{"compound": "F", "space_group": "R-3m, #166", "method": "rVV10", "remark": "doubtful: two programs disagree under rVV10", "volume [Å³/atom]": 14}
{"compound": "Li2MgSe4Sn", "space_group": "P2/m, #10", "method": "mBEEF", "volume [Å³/atom]": 21}
{"compound": "rock-salt MgSe", "method": "MACE-MPA-0 (machine-learned potential)", "volume [Å³/atom]": 21}
{"compound": "ClI2Li3", "space_group": "Imm2, #44", "system": "+0.75% biaxial strain in the (001) plane", "method": "WC", "volume [Å³/atom]": 28}
{"compound": "Ag3Al2AuLa2Mg2", "space_group": "C2, #5", "method": "SevenNet-0 (machine-learned potential)", "volume [Å³/atom]": 23}
{"compound": "C2CaCdN4", "space_group": "R-3m, #166", "system": "2 + 2 superlattice", "method": "r2SCAN", "volume [Å³/atom]": 14}
{"compound": "S4Sc2Sn", "space_group": "C2/m, #12", "method": "r2SCAN", "volume [Å³/atom]": 24}
{"compound": "VSnS2Se2", "space_group": "P-3m1", "method": "r²SCAN+rVV10", "volume [Å³/atom]": 22}
{"compound": "AgAl4Cu", "space_group": "P4/mcc, #124", "method": "r2SCAN", "volume [Å³/atom]": 16}
{"compound": "Al4N3P", "space_group": "P3m1, #156", "system": "at 3 GPa", "method": "r²SCAN+SOC", "volume [Å³/atom]": 12}
{"compound": "Bi2Ni", "space_group": "C2/m, #12", "system": "at 1.5 GPa", "method": "HSE06", "volume [Å³/atom]": 23}
{"compound": "AuBr2Cs3", "space_group": "I4/mmm, #139", "method": "r²SCAN+rVV10", "volume [Å³/atom]": 47}
{"compound": "CdMgSe2", "space_group": "P-4m2, #115", "system": "+1.5% biaxial strain in the (100) plane", "method": "LDA", "volume [Å³/atom]": 27}
{"compound": "HgGa4P4Te", "space_group": "R3m", "method": "PET-OMat-S (machine-learned potential)", "volume [Å³/atom]": 23}
{"compound": "AlSiSr", "space_group": "Cmcm, #63", "method": "optB86b-vdW", "volume [Å³/atom]": 23}
{"compound": "B20 NiSi", "space_group": "P213", "system": "-2.4% uniaxial strain along [111]", "method": "LDA", "volume [Å³/atom]": 11, "experiment": "unstrained NiSi (Pnma): volume 12.15 Å³/atom (diffraction)"}
{"compound": "Be2Zn", "space_group": "Fd-3m, #227", "method": "r2SCAN", "volume [Å³/atom]": 10}
{"compound": "Ca5Mg", "space_group": "P-62m, #189", "method": "r2SCAN", "volume [Å³/atom]": 39}
{"compound": "AgBa2LiP2", "space_group": "P-6m2, #187", "method": "LDA", "volume [Å³/atom]": 24}
{"compound": "FeNiZr4", "space_group": "I422, #97", "method": "MACE-MPA-0 (machine-learned potential)", "volume [Å³/atom]": 19}
{"compound": "Cs2H4Mg", "space_group": "I4/mmm, #139", "method": "sX-LDA", "volume [Å³/atom]": 18, "experiment": "Cs2H4Mg (Pnma): volume 23.59 Å³/atom (diffraction)"}
{"compound": "HfSe3", "space_group": "P21/m, #11", "system": "+0.75% uniaxial strain along [010]", "method": "HSE06+D3(BJ)", "volume [Å³/atom]": 22}
{"compound": "ScIrCoGa", "space_group": "F-43m", "method": "HSE06", "volume [Å³/atom]": 14}
{"compound": "NbS8Sn3", "space_group": "P-3m1, #164", "method": "BEEF-vdW", "volume [Å³/atom]": 25}
{"compound": "GeSn", "space_group": "F-43m, #216", "system": "+4.5% biaxial strain in the (001) plane", "method": "PET-OMat-S (machine-learned potential)", "volume [Å³/atom]": 31}
{"compound": "half-Heusler CdCuSb", "method": "HSE12+SOC", "volume [Å³/atom]": 21}
{"compound": "CaIn2S3O", "space_group": "Cm", "method": "r2SCAN", "volume [Å³/atom]": 21}
{"compound": "Hf2GaN", "space_group": "R3m", "system": "at 5 GPa", "method": "SCAN", "volume [Å³/atom]": 15}
{"compound": "FeMn", "space_group": "Pm-3m", "method": "MACE-MPA-0 (machine-learned potential)", "volume [Å³/atom]": 11}
{"compound": "Ta2O5", "space_group": "Pmmn", "system": "-1.5% uniaxial strain along [010]", "method": "PBEsol", "volume [Å³/atom]": 14, "experiment": "unstrained Ta2O5 (Pmmm): volume 12.73 Å³/atom (diffraction)"}
{"compound": "GeZr", "space_group": "Cmcm, #63", "system": "-1.5% biaxial strain in the (001) plane", "method": "r2SCAN", "volume [Å³/atom]": 18}
{"compound": "BaSrPdZn", "space_group": "R3m", "method": "HSE06", "volume [Å³/atom]": 36}